When GaRuO4 in P21/c is calculated with DFT (r2SCAN), the ρ_calc is 6.29 g cm⁻³, the energy above the lowest-energy combination of other phases is 5 meV/atom and the cohesive energy per atom is 4.88 eV per atom. We ran r2SCAN+U on NaLiMn2Fe4(PO4)6 in P1 and found that its V/N is 11 A^3/atom. When a (01-1)-oriented Bi17In6AlO36 surface in P1 is calculated with DFT (r2SCAN) (remark: perhaps lowered by a distortion), the E_surf is 0.5 J m⁻². When BaGe2P2 in P42mc is calculated with DD-r2SCANH with spin-orbit coupling, the computed energy gap is 1.3 eV. We ran DFT (r2SCAN) on a (110)-oriented Pr3AlN surface in Pm-3m (remark: perhaps lowered by a distortion) and found that its E_surf is 1.1 J m⁻². We ran DFT (r2SCAN) on a neutral missing S atom in Tl2TeS3 in Pnma and found that its total magnetic moment change ΔM upon vacancy formation is 0.00 μ_B. We ran DFT (r2SCAN) on Zr2NbC3 in P-3m1 and found that its ΔHf is -0.9 eV per atom. We ran r2SCAN for the defects, against the other code's G0W0 band edges on CaV2O6 in C2/m and found that its Fermi-level limit for hole doping measured upward from the one-shot GW valence band top is 2.31 eV and its n-type pinning energy below the G0W0 conduction band minimum is 0.73 eV. When In2Se3 in P-3m1 is calculated with r2SCAN+rVV10, the V/N is 26 A^3/atom. As measured, In2Se3 (R-3m) has a volume of 27.85 Å³/atom (diffraction). When K3La(PO4)2 in P21/m is calculated with r2SCAN+rVV10, the ΔHf is -2.9 eV per atom. When Y11TaF36 in C2 is calculated with DFT (r2SCAN) (remark: the magnetic order is undecided), the net spin moment is 0.0 Bohr magnetons per atom. We ran r2SCAN+rVV10 on a (100)-oriented Hg2CdSe2S surface in Cmc21 and found that its electron affinity (semilocal DFT) is 5.53 eV and its ionization potential (semilocal DFT) is 5.65 eV. When a (11-26)-oriented Pb3Se4 surface in R-3m is calculated with r2SCAN+rVV10, the E_vac − EF is 4.8 eV. When hexagonal ZnSe is calculated with r2SCAN+rVV10, the ΔHf is -0.8 eV per atom. As measured, ZnSe (F-43m) has a formation enthalpy of -163 kJ/mol, or -0.8447 eV/atom (298 K). When In2BiAs in I-42d is calculated with r2SCAN+rVV10, the elongation of the Wulff shape is 1, the flatness of the minimum-surface-energy crystal shape is 1.003, the percentage area of the main crystallographic form in the equilibrium habit is 60 %, the weighted surface energy of the Wulff shape is 0.54 J m⁻², the formation energy at a particle size of 5 nm is -0.037 eV per atom and the Wulff shape sphericity Ψ is 0.92. When GdPt2Sn in P63/mmc is calculated with DFT (r2SCAN) (remark: the magnetic order is undecided), the maximum local magnetic moment is 7.06 μ_B, the magnetisation μ0M is 1.02 T, the absolute value of the spin polarization at EF is 5 % and the lowest energy among non-FM spin configurations, referenced to FM is 1 meV per magnetic atom. We ran DFT (r2SCAN) on a (100)-oriented Ca6PtAg5 surface in Cmmm and found that its E_surf is 0.6 J m⁻². When Ti3SnO8 in P2/m is calculated with hybrid DFT (HSE06), the computed minimum direct band gap is 3.44 eV. When a (001)-oriented Ca2MoO4 surface in Pbca is calculated with r2SCAN+U, the ionization energy is 3.0 eV. When RbCuHfTe3 in Cmcm is calculated with r2SCAN+rVV10, the V/N is 30 A^3/atom. When ScMn4P2 in P42/mnm is calculated with DFT (r2SCAN), the net spin moment is 0.0 Bohr magnetons per atom. When Y2InSn3 in Amm2 is calculated with DFT (r2SCAN), the ΔHf is -0.6 eV per atom. We ran r2SCAN+rVV10 on orthorhombic InS and found that its net spin moment is 0.0 Bohr magnetons per atom. We ran hybrid DFT (HSE06) on rock-salt MgSe in Fm-3m and found that its computed minimum direct band gap is 3.61 eV and its computed band-gap energy (incl. SOC) is 2.53 eV. When MgSe (zinc blende, F-43m) is measured, the band gap is 4.05 eV (300 K). When orthorhombic BaBr2 in Pnma is calculated with DFT (r2SCAN), the compression modulus is 27 GPa. In the lab, BaBr2 (Pnma) shows a bulk modulus of 38.6 GPa. When TaZn3 in Pm-3m is calculated with DFT (r2SCAN), the mean E_vac for a set of vacancies is 2.19 eV. We ran DFT (r2SCAN) on a neutral missing N atom in ZrTiN2 in P4/mmm (μ_N at the N-rich limit) and found that its formation enthalpy is 3.0 eV. When a (104)-oriented LaPd2Ge2 surface in I4/mmm is calculated with DFT (r2SCAN), the E_surf is 1.1 J m⁻². We ran DFT (r2SCAN) on a (041)-oriented Sr3Pt2Ga surface in Cmcm and found that its E_vac − EF is 2.4 eV. We ran DFT (r2SCAN) on a (131)-oriented monoclinic Nb6C5 surface (remark: on (131), next to Nb) and found that its EFS(H2O dissociation, adjacent fragments, r²SCAN) is -1.51 eV. We ran DFT (r2SCAN) on CoAs2 in P21/c and found that its shear modulus μ is 104 GPa and its modulus of elasticity is 252 GPa. We ran DFT (r2SCAN) on a (11-20)-oriented Nb4Ru surface in R-3m (remark: on (11−20), with the saddle 0.48 eV below the gas) and found that its r2SCAN H2O(g) dissociative chemisorption barrier is 0.00 eV.